Calculated properties

Task: estimate the DFT (PBE) result for Ba2Hf2O5S [I4/mmm] (-1.5% uniaxial strain along [110]).
Answer: volume per atom 16 Å³ per atom

Q: What does DFT (PBEsol) give for Cu<sub>4</sub>NbTi [#38] (+0.5% (001) biaxial strain)?
A: The volume per atom is 13 Å³ per atom.

Q: What does rev-vdW-DF2 give for ScGeBi<sub>3</sub>Se<sub>7</sub> [#156]?
A: The volume per atom is 27 Å³ per atom.

Task: estimate the MACE-MPA-0 (machine-learned potential) result for cubic calcium titanium oxide (at a pressure of 4 GPa).
Answer: volume per atom 12 Å³ per atom
When CaTiO3 (Pnma) at ambient pressure is measured, the volume is 11.18 Å³/atom (diffraction).

Task: estimate the PET-OMat-S (machine-learned potential) result for ordered Ge<sub>0.2</sub>Si<sub>0.8</sub> [#166].
Answer: volume per atom 21 Å³ per atom

Q: What does DFT (PBEsol) give for ScInAl4N6 [Cm] (+0.75% biaxial strain in the (010) plane)?
A: The volume per atom is 12 Å³ per atom.

Q: What does r2SCAN+rVV10 give for L10 FeNi?
A: The volume per atom is 11 Å³ per atom.
Experiment gives FeNi (P4/mmm) a volume of 11.49 Å³/atom (diffraction).

Task: estimate the SevenNet-l3i5+D3(BJ) (machine-learned potential) result for ordered LiTa<sub>0.5</sub>Nb<sub>0.5</sub>O<sub>3</sub> [#146].
Answer: volume per atom 11 Å³ per atom

Task: estimate the DFT (PBEsol) result for ordered Si<sub>0.5</sub>Ge<sub>0.5</sub> [#119].
Answer: volume per atom 17 Å³ per atom

Task: estimate the SevenNet-l3i5+D3(BJ) (machine-learned potential) result for europium(II) hydride [#62] (+1.5% (001) biaxial strain).
Answer: volume per atom 13 Å³ per atom
Experimentally, unstrained EuH2 (Pnma) has a volume of 14.20 Å³/atom (diffraction).

Q: What does DFT (PBEsol) give for wurtzite aluminum nitride (+2% (0001) biaxial strain)?
A: The volume per atom is 11 Å³ per atom.
In the lab, unstrained AlN (P63mc) shows a volume of 10.43 Å³/atom (diffraction).

Task: estimate the DFT (PBEsol) result for CuCoFe [#156].
Answer: volume per atom 11 Å³ per atom